{"formula": "VS2", "case": "two-dimensional crystal, +3% in-plane uniaxial strain perpendicular to the shortest lattice vector, other dimensions fixed", "xc": "revPBE", "remark": "without LO-TO splitting", "highest optical phonon frequency at Γ [cm⁻¹]": 403}
{"formula": "tetragonal ZrWO5", "sg": "I4mm", "case": "pressure: 5 GPa", "xc": "DFT (PBEsol)", "calculated band gap [eV]": 1.47}
{"formula": "monoclinic Pb3SnTi2O9", "sg": "Cm", "case": "+1% [010] uniaxial strain", "xc": "DFT-LDA", "b [Å]": 5.610}
{"formula": "MgCd3Zn2O6", "sg": "P3m1", "xc": "SevenNet-0 (machine-learned potential)", "polycrystalline shear modulus in the Voigt-Reuss-Hill approximation [GPa]": 25.01, "modulus of elasticity (Hill average) [GPa]": 69.42, "elastic stiffness coefficient c11 [GPa]": 134.8, "elastic stiffness coefficient c12 [GPa]": 82.68, "elastic stiffness coefficient c13 [GPa]": 82.65, "elastic stiffness coefficient c33 [GPa]": 166.7}
{"formula": "rhombohedral FeMnSSe", "sg": "R3m", "case": "+2.4% (10-10) biaxial strain, out-of-plane dimension fixed", "xc": "DFT (PBEsol)", "average Fermi velocity [10⁵ m/s]": 2.902, "maximum site-projected spin moment [Bohr magnetons]": 3.436, "ΔE vs. the undeformed cell [meV/atom]": 13.63, "average in-plane stress (tensile positive) [GPa]": 5.912}
{"formula": "L12 Pt3Ag", "xc": "PET-MAD-S 1.6 (machine-learned potential)", "vL (polycrystal) [km s⁻¹]": 3.752, "isotropic aggregate VS [km s⁻¹]": 1.589, "Debye temperature ΘD from the average sound velocity [K]": 213.7}
{"formula": "orthorhombic ordered Si0.5Ge0.5O2", "sg": "Pnc2", "xc": "LAK", "electron band mass [m0]": 0.33}
{"formula": "CsCl-type PtAl", "xc": "MS2", "atomic volume [A^3/atom]": 14.3}
{"formula": "ZrTiO4", "sg": "P21/m", "case": "at 10 GPa", "lab value": "ZrTiO4 (alloy, Pbcn) at ambient pressure: band gap 3.65 eV (diffuse reflectance at room temperature)", "xc": "r2SCAN meta-GGA", "calculated smallest direct gap [eV]": 3.358}
{"formula": "2H-WSe2", "case": "+2% (0001) biaxial strain", "xc": "r2SCAN+rVV10", "ΔE vs. the undeformed cell [meV/atom]": 11.86, "average in-plane stress (tensile positive) [GPa]": 4.506}
{"formula": "TiO2-II", "sg": "Pbcn", "case": "+3% biaxial strain in the (010) plane, other dimensions held", "xc": "DFT (PBE)", "average nearest-neighbor distance ⟨dNN⟩ [Å]": 1.906, "min. O–1NN distance [Å]": 1.906, "longest O bond length in the first coordination shell [Å]": 2.169}
{"formula": "ZrS2", "case": "two-dimensional crystal, uniaxially strained by -0.75% along a shortest lattice vector", "xc": "WC", "VBM depth below vacuum [eV]": 6.26}
{"formula": "VSe2", "case": "two-dimensional crystal", "xc": "DFT (PBE)", "average nearest-neighbor distance ⟨dNN⟩ [Å]": 2.495, "out-of-plane distance between the outermost atoms [Å]": 3.153, "a-axis length [Å]": 3.349, "mean V-site bond distance (CN = 6) [Å]": 2.495}
{"formula": "hexagonal YN", "sg": "P63/mmc", "case": "initial structure: wurtzite", "lab value": "YN (Fm-3m): formation enthalpy -71 kcal/mol, or -1.54 eV/atom (298 K)", "xc": "DFT (PBEsol)", "enthalpy of formation [eV/atom]": -1.76}
{"formula": "w-BN", "sg": "P63mc", "case": "-0.8% (10-10) biaxial strain", "lab value": "BN (hexagonal (layered), P63/mmc): smallest direct gap 6.42 eV (film, 300 K, photocurrent excitation spectroscopy)", "xc": "HSE06@PBE", "calculated smallest direct gap [eV]": 9.999}
{"formula": "BaHfNi4Al6", "sg": "P6/mmm", "case": "-3% uniaxial strain along [1-100]", "xc": "MACE-MPA-0 (machine-learned potential)", "atomic volume [A^3/atom]": 16.0}
{"formula": "Re2S3Se", "sg": "P-3m1", "xc": "optB86b-vdW", "DOS near EF (about ±0.4 eV) [states/eV per atom]": 0.845}
{"formula": "rhombohedral In3AlAs3Bi", "sg": "R3m", "xc": "PET-OMat-S (machine-learned potential)", "polycrystalline shear modulus in the Voigt-Reuss-Hill approximation [GPa]": 18.37, "modulus of elasticity (Hill average) [GPa]": 48.41, "elastic stiffness coefficient c11 [GPa]": 70.38, "elastic stiffness coefficient c12 [GPa]": 28.61, "elastic stiffness coefficient c13 [GPa]": 29.46, "elastic stiffness coefficient c33 [GPa]": 83.00}
{"formula": "orthorhombic PdNiAg2", "sg": "Pmmm", "case": "+1.6% (010) biaxial strain", "xc": "SevenNet-l3i5 (machine-learned potential)", "atomic volume [A^3/atom]": 15.9}
{"formula": "orthorhombic ScNbH2", "sg": "Pmmm", "case": "+0.8% [100] uniaxial strain", "xc": "DFT (PBE)", "remark": "doubtful", "average Fermi velocity [10⁵ m/s]": 3.149}
{"formula": "ordered ZrPCl0.5Br0.5", "case": "two-dimensional crystal", "xc": "r2SCAN meta-GGA", "remark": "doubtful", "VBM depth below vacuum [eV]": 4.14}
{"formula": "HfTaN2", "sg": "P-6m2", "xc": "PET-OMAD-S (machine-learned potential)", "atomic volume [A^3/atom]": 10.9}
{"formula": "orthorhombic YScAlN3", "sg": "Imm2", "xc": "DFT-LDA", "calculated band gap [eV]": 0.37}
{"formula": "SrCaRu2O6", "sg": "I-42m", "case": "-2.4% biaxial strain in the (001) plane, other dimensions held", "xc": "r2SCAN meta-GGA", "spin polarization around the Fermi energy [%]": -96.70, "maximum site-projected spin moment [Bohr magnetons]": 1.417, "ΔE vs. the undeformed cell [meV/atom]": 19.94, "average in-plane stress (tensile positive) [GPa]": -11.36}
{"formula": "orthorhombic Mg3B5C", "sg": "Amm2", "xc": "vdW-DF-cx", "DOS near EF (about ±0.2 eV) [states/eV per atom]": 0.152}
{"formula": "tetragonal ordered InP0.2As0.8", "sg": "I-4", "case": "+2% (001) biaxial strain, out-of-plane dimension fixed", "xc": "GFN1-xTB (tight binding)", "remark": "without LO-TO splitting", "highest optical phonon frequency at Γ [cm⁻¹]": 305}
{"formula": "rhombohedral CsHgAs3O6", "sg": "R3", "xc": "DFT (PBEsol)", "frequency of the lowest Γ-point optical mode (negative values denote imaginary frequencies) [cm⁻¹]": 43.70}
{"formula": "ilmenite-type LiNbO3", "lab value": "LiNbO3 (R3c): smallest direct gap 3.8 eV (single crystal, optical absorption)", "xc": "HSE06@PBE", "calculated smallest direct gap [eV]": 5.860}
{"formula": "monoclinic ordered Ge0.5Si4.5C2", "sg": "Cm", "case": "+0.5% (100) biaxial strain", "xc": "DFT (PBEsol)", "DOS near EF (about ±0.4 eV) [states/eV per atom]": 0.141, "ΔE vs. the undeformed cell [meV/atom]": 0.607, "average in-plane stress (tensile positive) [GPa]": 1.396}
{"formula": "Cd2HfZrO6", "sg": "P4/mmm", "case": "at 10 GPa", "xc": "TPSS", "calculated band gap [eV]": 0.00}
{"formula": "tetragonal LiC", "sg": "I41/acd", "xc": "DFT (PBEsol)", "polycrystalline shear modulus in the Voigt-Reuss-Hill approximation [GPa]": 26.73, "modulus of elasticity (Hill average) [GPa]": 66.49, "elastic stiffness coefficient c11 [GPa]": 76.20, "elastic stiffness coefficient c12 [GPa]": 48.02, "elastic stiffness coefficient c13 [GPa]": 16.27}
{"formula": "rhombohedral TaSi4C5", "sg": "R3m", "xc": "DFT (PBEsol)", "crystallographic density Dx [g cm⁻³]": 5.301, "average nearest-neighbor distance ⟨dNN⟩ [Å]": 1.912, "a-axis length [Å]": 3.126, "unit-cell edge length c [Å]": 39.24, "mean Ta-site bond distance (CN = 4) [Å]": 2.059}